First-principles data

- monoclinic AgHg3S4Tl [C2]: r2SCAN+rVV10 mean atomic volume 25 Å³ per atom
- (H3O)Cl3·H2O [Pc]: r2SCAN+D4 mean atomic volume 14 Å³ per atom
- hexagonal CaFrI3 [P63/mmc]: r2SCAN+rVV10 mean atomic volume 45 Å³ per atom
- cubic DyRh2Sr [Fm-3m]: GGA-PBE mean atomic volume 21 Å³ per atom
- tetragonal CeIn3Pd4 [P4/mmm]: GGA-PBE mean atomic volume 20 Å³ per atom
- Li4ZrNbN4 [P2/m]: r2SCAN meta-GGA mean atomic volume 10 Å³ per atom
- tetragonal AgEuFSe [P4/nmm]: r2SCAN meta-GGA mean atomic volume 20 Å³ per atom; vs experiment: volume 19.89 Å³/atom (293 K, diffraction)
- rhombohedral BaLaMnMoO6 [R3]: r2SCAN+U mean atomic volume 13 Å³ per atom